Ruddlesden-Popper Ba2SnO4 (I4/mmm), +3% uniaxial strain along [100]
functional: PET-MAD-S 1.6 (machine-learned potential)
cell volume per atom: 17 Å^3/atom
expt.: unstrained Ba2SnO4 (I4/mmm): volume 16.17 Å³/atom (diffraction)

NbVCo10 (C2/m)
functional: DFT-PBEsol
remark: doubtful
cell volume per atom: 11 Å^3/atom